Calculated properties

PET-MAD-S 1.6 (machine-learned potential) gives Ca4Ag2CN (Amm2, no. 38) a bulk modulus of 48 GPa.
r²SCAN predicts that Cu2Ga4P2Se3S (C2, no. 5) has a bulk modulus of 78 GPa.
r²SCAN predicts that a C-for-As substitution (C_As) in In4P2AsSb (I-4, no. 82) (1-in-5 replacement) has a substitution energy of 3.50 eV.
HSE gives silver tetrathioarsenate (Ag3AsS4) (Pmn21, no. 31) an optical transition energy (median) of 5.724 eV.
LDA gives PbMn2Cl6 (P-31m) (remark: doubtful: it includes the strain energy of another functional's geometry) a heat of formation of -1.22 eV atom⁻¹.
HSE predicts that Cd substituting for Ga (site 1 of 3) in InGa6Sb7 (P1) (1 in 12) (remark: doubtful: the cell isn't fully relaxed) has a calculated widest DOS gap near the Fermi level E_F of 0.558 eV and a calculated energy gap between occupied and unoccupied states of 0.000 eV.
PET-OMat-S (machine-learned potential) gives a Ca-for-Y substitution (Ca_Y) in β-YDS (1-in-6 replacement) a substitution energy of 3.18 eV.
HSE gives BaRh3Ge2 (P6/mmm, no. 191) a bulk modulus of 139 GPa.
r²SCAN gives a P-for-Se substitution (P_Se) (site 1 of 2) in 4Hb-tantalum(IV) selenide (P63/mmc, no. 194) (1-in-24 replacement) a D(E) averaged from about 0.4 eV below to about 0.4 eV above E_F of 0.520 states/eV per atom.
r2SCAN+rVV10 predicts that a W-for-Sc substitution (W_Sc) in ScZr2Fe (Pnma, no. 62) (12.5% W-doped) has a D(E) averaged from about 0.4 eV below to about 0.4 eV above E_F of 1.030 states/eV per atom.
rVV10 predicts that a neutral S vacancy (site 6 of 7) in Nb2Sn2S7Se (P3m1) (36-atom cell) has a D(E) averaged from about 0.4 eV below to about 0.4 eV above E_F of 0.363 states/eV per atom.
GGA-PBEsol predicts that a neutral Sb vacancy in Al5As4Sb (Cm) (50-atom cell) has a calculated energy gap between occupied and unoccupied states of 0.070 eV.
r2SCAN+SOC predicts that Pd2Ag5 (001) (C2/c, no. 15) (slab thickness = 7.3 Å) (remark: doubtful: it includes the strain energy of another functional's geometry) has a surface energy γ of 1.32 J m⁻².
HSE predicts that GaAl2P3 (P3m1, no. 156) has a calculated widest DOS gap near the Fermi level E_F of 2.366 eV and a calculated energy gap between occupied and unoccupied states of 2.366 eV.
HSEsol predicts that Y4InS3 (I4/mmm, no. 139) has a calculated energy band gap of 0.00 eV.
r²SCAN gives a neutral Te-site vacancy (V_Te) (site 3 of 8) in Mo2RuTe4 (P1, no. 1) (supercell size: 28 atoms) an average nearest-neighbor outward relaxation at the defect site of -0.032 Å and a maximum host-atom displacement of 0.113 Å.
r²SCAN predicts that a Ge-for-Si substitution (Ge_Si) in Ir2Si (Pnma, no. 62) (1-in-8 replacement) has a substitution energy of 1.25 eV.
r²SCAN predicts that an Al-for-Si substitution (Al_Si) (next to 6 Cr and 4 Si) in Cr3Si4 (I4/mmm, no. 139) (1-in-20 replacement) has a cell parameter a of 3.025 Å, a cell parameter along the c axis of 17.81 Å, an average distance from the dopant site to its 10 nearest neighbors of 2.534 Å and a volume change per atom of 0.498 %.
r²SCAN gives Be2AlGaSi2N6 (P1, no. 1) a Ga–neighbour distance averaged over the 4 closest atoms of 1.928 Å.
GGA-PBEsol predicts that the (010) surface of diiron carbide (Fe2C) (Pbcm, no. 57) (slab thickness = 7.3 Å) has a workfunction of 4.99 eV.
In experiments on RhO2 (P42/mnm), the formation enthalpy is -245 kJ/mol (extrapolated from measurements at 850 to 1,050 K, at 298 K, from a solid-state electrochemical cell's emf). LDA predicts that RhO2 (Pa-3) (remark: doubtful: it includes the strain energy of another functional's geometry) has a heat of formation of -1.19 eV atom⁻¹.
TM predicts that Ir2ZnGa (110) (P4/mmm, no. 123) (slab thickness = 6.4 Å) has a D(E) averaged from about 0.2 eV below to about 0.2 eV above E_F of 0.652 states/eV per atom.
r²SCAN predicts that a C-for-N substitution (C_N) in HfZrN2 (P-6m2, no. 187) (25% C-doped) has a cell parameter a of 3.188 Å, a cell parameter along the c axis of 5.492 Å, an average distance from the dopant site to its 6 nearest neighbors of 2.279 Å and a volume change per atom of 2.114 %.
PET-OMat-S (machine-learned potential) gives a neutral O vacancy (site 1 of 3) in Ti4O (Pmmm) (30-atom cell, Ti-rich) a ΔE_f of 0.03 eV.
HSE predicts that GdTlTe2 (11-20) (R-3m, no. 166) (slab thickness = 8.8 Å) has a net magnetic moment μ of 1.75 Bohr magnetons per atom.
LDA gives neutral interstitial O (O_i) in γ-vanadium dihydride (supercell size: 24 atoms) a D(E) averaged from about 0.4 eV below to about 0.4 eV above E_F of 0.522 states/eV per atom, a total spin magnetic moment of the cell of 0.000 Bohr magnetons and a largest single-site spin moment (m_max) of 0.000 Bohr magnetons.
GGA-PBEsol predicts that Hf2ZrCrN4 (Pmmm, no. 47) has a longitudinal wave speed c_L in a polycrystal of 6.685 km s⁻¹, a polycrystalline transverse sound velocity of 3.841 km s⁻¹ and a Debye temperature from elastic wave velocities of 572.8 K.
BLYP predicts that YAsO (100) (Imm2, no. 44) (slab thickness = 7.8 Å) has a D(E) averaged from about 0.2 eV below to about 0.2 eV above E_F of 0.121 states/eV per atom.
r²SCAN predicts that a Mn-for-In substitution (Mn_In) (site 2 of 2) in monoclinic indium orthovanadate (C2/m, no. 12) (1-in-4 replacement) has a total spin magnetic moment of the cell of 4 Bohr magnetons and a largest single-site spin moment (m_max) of 3.446 Bohr magnetons.
BEEF-vdW predicts that a neutral Ni-site vacancy (V_Ni) in YNiSi (I41md, no. 109) (supercell size: 30 atoms) has a D(E) averaged from about 0.4 eV below to about 0.4 eV above E_F of 0.718 states/eV per atom.
GGA-PBEsol gives a neutral Ru-site vacancy (V_Ru) in Ca2MgRuO6 (C2/m, no. 12) (40-atom cell, μ_i = μ_i(pure element)) a ΔE_f of 9.68 eV.
GGA-PBEsol gives a neutral As vacancy (site 2 of 3) in Sr2Cu3NiAs4 (P-4m2) (30-atom cell, from the pure elements) a ΔE_f of 0.85 eV.